DFT results

| compound | space group | system | theory | calculated band gap [eV] | expt. |
|---|---|---|---|---|---|
| α-cristobalite GeO2 | P41212 | -0.5% strain applied along the [110] axis | PBE0@PBE | 6.08 | unstrained GeO2 (rutile, P42/mnm): optical gap = 5.35 eV (direct-allowed transition) |
| monoclinic Sn2S3Se | Cm | - | HSE06@PBE | 1.40 | - |
| In7Te10 | R32 | +1.2% biaxial strain in the (11-20) plane | HSE06@PBE | 1.66 | - |
| tetragonal Pb3SnHf2O9 | P4/mmm | - | PW91 | 2.50 | - |
| monoclinic Mo4S5Se3 | Cm | -2.4% (100) biaxial strain | PBE+D3(BJ) | 0.77 | - |
| A15 Nb3In | - | - | DFT (PBE) | 0.00 | band gap = 0 eV (a metal, no gap) |
| rhombohedral TaNbC2 | R-3m | +0.75% strain applied along the [0001] axis | r2SCAN meta-GGA | 0.00 | - |
| trigonal Cd2AsCl | P3m1 | -1% strain applied along the [0001] axis | DFT (PBEsol) | 0.00 | - |
| tetragonal In5P4As | I-4 | pressure: 4 GPa | HSE06@PBE | 1.25 | - |
| cubic AuAg2In | Fm-3m | - | DFT (PBE) | 0.00 | - |
| orthorhombic SbSBr | Pnma | - | r²SCAN+D3(BJ) | 1.91 | band gap = 2.2 eV |
| orthorhombic In3PAs2 | Cmc21 | - | HSE06 hybrid DFT | 0.75 | In3PAs2 (alloy, F-43m): band gap = 0.7 eV (0 K, transmission edge and photoluminescence) |